Calculated properties

compound & space group & theory & remark & result & experimental value \\
\hline
NaN3 & Pnnm & r2SCAN & - & ρ 1.95 g/cm3; energy relative to the most stable decomposition products 10 meV atom⁻¹; cohesive energy E$_c$ 3.98 eV per atom & NaN3 (hexagonal, R-3m): density = 1.846 g/cm³ (293 K) \\
NbKSe$_2$ & P$\bar{6}$m2, no. 187 & G0W0@r2SCAN, with spin-orbit coupling where it matters, averaged at 300 K, over all directions & - & average electron effective mass m$_e$* from G0W0 0.65 m_e & - \\
Be$_8$BC$_3$ & Pm$\bar{3}$m, no. 221 & r2SCAN & - & resistivity ρ at 300 K 9.6 μΩ·cm & - \\
9R-RuBaO$_3$ & R$\bar{3}$m, no. 166 & r2SCAN & the magnetic order is undecided & net magnetic moment μ 0.13 μB per atom & RuBaO3 (3C cubic perovskite, Pm-3m): saturation moment per atom = 0.16 μB \\